Calculated properties

When ordered Hf0.25Zr0.25Ti0.5O2 [Cmm2] ([100] axis strained uniaxially by +0.5%) is calculated with DFT-PBEsol, the hole effective mass mh* harmonically averaged over directions is 2.560 m0, the E(ε) − E(0) is 0.352 meV atom⁻¹ and the applied uniaxial stress (σ > 0 for tension) is 1.906 GPa. When MgZn [Pm-3m] (at 5 GPa) is calculated with DFT (r2SCAN), the volume per atom is 16.0 Å^3/atom. We ran DFT (LDA) on ZnGa2Se4 (zinc gallium selenide) [I-4] (in the unit cell of CdGa2Se4) and found that its hole effective mass mh* harmonically averaged over directions is 0.372 m0. We ran BLYP on B2 GaIr and found that its formation enthalpy is -0.26 eV/atom. As measured, it has a formation enthalpy of -86.6 kJ/mol, or -0.4488 eV/atom (298 K, direct synthesis calorimetry). When WC-type MoN [P-6m2] is calculated with DFT-PBEsol, the lattice parameter along the a axis is 2.846 Å, the lattice constant c is 2.827 Å, the calculated density is 9.208 g cm⁻³, the mean nearest-neighbor separation is 2.167 Å, the distance from nitrogen to the closest atom in its first coordination shell is 2.167 Å and the maximum first-shell N–neighbour separation r_max is 2.167 Å. Experimentally, it has a = 2.86, c = 2.804 Å (WC type). Experimentally, MoN (hexagonal) has a density of 9.2 g/cm³ (298 K). We ran MACE-MPA-0 (machine-learned potential) on Sr2HfPbO6 [P4/mmm] (remark: without LO-TO splitting) and found that its highest Γ-point phonon frequency is 714 cm^-1. We ran rev-vdW-DF2 on BaGeBr4 [P4/nmm] and found that its me* is 0.40 m0. We ran PET-OMAD-S (machine-learned potential) on Ge7C [Pmn21] and found that its compression modulus is 78 GPa.